DFT results

Within HSE06, BaW2O6 (Cmcm, #63) is found to have a formation energy per atom of -2.35 eV atom⁻¹. Cu6CrO8 (C2/m, #12) was studied in r²SCAN+U (remark: the magnetic order is undecided), where its total magnetic moment per atom equals 0.00 μB/atom. Within AFQMC on cohesion (against r²SCAN), CaGe(BO3)2 (R-3, #148) is found to have a cohesive energy correction ΔE_coh from AFQMC of -0.06 eV atom⁻¹. Ti2ZnN (Cmcm, #63) was studied in r2SCAN, where its formation energy per atom equals -1.18 eV atom⁻¹. In experiments on Bi4Te3 (R-3m), the volume is 34.22 Å³/atom (diffraction). Within r²SCAN+D4, pilsenite (Bi4Te3) is found to have a V/N of 35.0 Å³/atom. Experiment gives Be3(PO4)2·2H2O (C2/c) a volume of 9.15 Å³/atom (diffraction). Within r²SCAN+rVV10, Be3(PO4)2·2H2O (C2/c, #15) is found to have a V/N of 8.9 Å³/atom. Measurements on Bi2O3 (P-421c) find a volume of 16.88 Å³/atom (diffraction). HP-Bi2O3 was studied in HSE06, where its V/N equals 16.3 Å³/atom. a Mn3FeAl4(301) slab (I4/mmm, #139) was studied in r2SCAN, where its E_surf equals 1.89 J m-2.